With PBEsol, we obtain for barium zinc oxide (BaZnO2) (space group P3_121) (uniaxially strained by -3% along [1-100], zero transverse strain) (remark: without LO-TO splitting) a highest zone-center phonon of 649 cm-1.
With HSE06, we obtain for AgCd2InS4 (space group I-42m) (pressurized to 1.5 GPa) (remark: without LO-TO splitting) a highest zone-center phonon of 326 cm-1.
With PBEsol0, we obtain for lead monotelluride (PbTe) (space group P6_3/mmc) (ε_[11-20] = -1.6%, uniaxial) a calculated smallest direct gap of 0.907 eV, an energy relative to the unstrained cell of 1.083 meV/atom and a uniaxial stress, positive in tension of -0.636 GPa. Measurements on unstrained PbTe (rocksalt, Fm-3m) find a smallest direct gap of 0.32 eV (300 K).
Calculations on InAl2P2As (space group I-4m2) (-1.2% uniaxial strain along [110]) with HSEsol yield a calculated smallest direct gap of 2.392 eV.
With PBEsol, we obtain for Hf2N4Zr3 (space group P-3m1) a formation energy of -1.71 eV/atom.
Calculations on LaTaN2Se (space group P4mm) with PBEsol (remark: without LO-TO splitting) yield a highest zone-center phonon of 580 cm-1.
With MS1, we obtain for AlAsPY (space group R3m) a formation energy of -0.86 eV/atom.
With r²SCAN, we obtain for LaO8ScTa2 (space group C2) (-3% isotropic strain within the (100) plane) a lowest optical phonon at the zone centre (negative if imaginary) of 85.63 cm⁻¹, a mean electronic relative permittivity of 4.710 and a long-wavelength refractive index (mean over directions) of 2.170.
With HSE06, we obtain for caesium bromide (CsBr) (space group R3m) a calculated smallest direct gap of 5.215 eV. When CsBr (Pm-3m) is measured, the band gap is 7.3 eV.
With HSE06, we obtain for CuInY (space group I4mm) a density of states within about 0.2 eV of the Fermi level of 0.398 states/eV per atom and a mean Fermi velocity of 6.983 10⁵ m/s.
Calculations on ordered Mg0.75Zn0.25O (space group P4/nmm) (-1.5% isotropic strain within the (001) plane) with vdW-DF-cx yield a calculated band gap of 2.61 eV.
Calculations on BiSTe (space group C2/m) (ε_[010] = +3.6%, uniaxial) with rev-vdW-DF2 yield an energy relative to the unstrained cell of 4.752 meV/atom and a uniaxial stress, positive in tension of 1.427 GPa.
With PBEsol, we obtain for NbZn3Zr4 (space group P4/mmm) a density of states within about 0.2 eV of the Fermi level of 0.751 states/eV per atom, a shear modulus (Hill average) of 42.09 GPa, a Young's modulus (Hill average) of 112.7 GPa, an elastic constant C11 of 150.3 GPa, an elastic constant C12 of 112.8 GPa and an elastic constant C13 of 97.87 GPa.
With PBEsol, we obtain for Ca2PdZn2 (space group Immm) a density of states within about 0.2 eV of the Fermi level of 0.575 states/eV per atom, a shear modulus (Hill average) of 23.26 GPa, a Young's modulus (Hill average) of 61.06 GPa, a Drude plasma energy (mean over directions) of 4.646 eV, a resistivity times mean free path, ρλ (mean over directions) of 13.45 10⁻¹⁶ Ω m² and a Poisson's ratio (Hill average) of 0.313.
Calculations on Ba2CuO4 (space group I4/mmm) (using the Ba2AgO4 cell parameters) with r²SCAN yield a mean distance to the nearest neighbour of 2.194 Å and a mean distance from the Cu site to its 6 nearest neighbours of 2.018 Å.
Calculations on InGa2Ge (space group R-3m) with PBEsol yield a density of states within about 0.2 eV of the Fermi level of 0.426 states/eV per atom, a mean Fermi velocity of 11.29 10⁵ m/s, an elastic constant C11 of 66.63 GPa, an elastic constant C12 of 55.90 GPa, an elastic constant C13 of 47.13 GPa and an elastic constant C33 of 67.13 GPa.
Calculations on Al2Co4GaSn (space group Pmmm) with HSE06 yield a calculated band gap of 0.00 eV.
Calculations on InGeTe2 (space group R-3m) (-0.5% uniaxial strain along [1-100]) with PBEsol (remark: without LO-TO splitting) yield a highest zone-center phonon of 147 cm-1.
With r2SCAN+rVV10, we obtain for MoNi2 (space group Cmcm) a formation energy of -0.03 eV/atom.
Calculations on diantimony tritelluride (Sb2Te3) (space group Pnma) with r2SCAN+D3(BJ) yield an electron effective mass of 0.38 m_e.
Calculations on CoNi3 (space group R-3m) (+2.4% biaxial strain in the (0001) plane, other dimensions held) with r2SCAN+rVV10 yield a magnetic moment of 1.01 μB/atom. Experiment gives unstrained Co0.25Ni0.75 (alloy, Fm-3m) a saturation moment per atom of 0.89 μB.
Calculations on L12 Rh3Ta with r2SCAN+SOC yield a volume of 14.4 Å³/atom. In experiments on it, the volume is 14.38 Å³/atom (diffraction).
Calculations on dicalcium cuprate (Ca2CuO3) (space group Immm) (ε_[001] = +1%, uniaxial) with PET-MAD-S 1.6 (machine-learned potential) yield a lowest optical phonon at the zone centre (negative if imaginary) of 164.4 cm⁻¹.
With PBEsol, we obtain for AuO2Y (space group R-3m) a mean electronic relative permittivity of 5.740, a long-wavelength refractive index (mean over directions) of 2.396 and a birefringence (extraordinary less ordinary index) of -0.145.
Calculations on AlIn2Mg (space group I-4m2) (-1.5% isotropic strain within the (001) plane) with HSE06 yield a volume of 21.9 Å³/atom.
With r²SCAN, we obtain for SSe2TeZn4 (space group I-42m) (uniaxially strained by -3% along [001], zero transverse strain) (remark: without LO-TO splitting) a highest zone-center phonon of 309 cm-1.
Calculations on yttrium orthotantalate (YTaO4) (space group I4_1/amd) with WC yield a calculated band gap of 4.36 eV. When YTaO4 (phase not stated) is measured, the optical gap is 5.2 eV (luminescence excitation spectrum).
Calculations on MoSi2-type Ti2Pd (space group I4/mmm) (-4.5% biaxial strain in the (100) plane, other dimensions held) with MS-B86bl yield a calculated band gap of 0.00 eV.
Calculations on AuBiNaRb (space group Ama2) with HSE06 yield a formation energy of -0.39 eV/atom.
Calculations on chalcopyrite lithium indium disulfide with r²SCAN yield a density of 3.380 g/cm³, a mean distance to the nearest neighbour of 2.448 Å, a lattice constant a of 5.704 Å, a lattice constant c of 11.23 Å and a mean distance from the In site to its 4 nearest neighbours of 2.474 Å. Experimentally, LiInS2 (Pna21) has a density of 3.44 g/cm³ (single crystal, annealed, rose-coloured).
With PBEsol, we obtain for Al2Cl4HgPb (space group C2/m) a volume of 24.8 Å³/atom.
With GFN1-xTB (tight binding), we obtain for Cu2CdCl4 (space group P-42m) a bulk modulus of 21 GPa.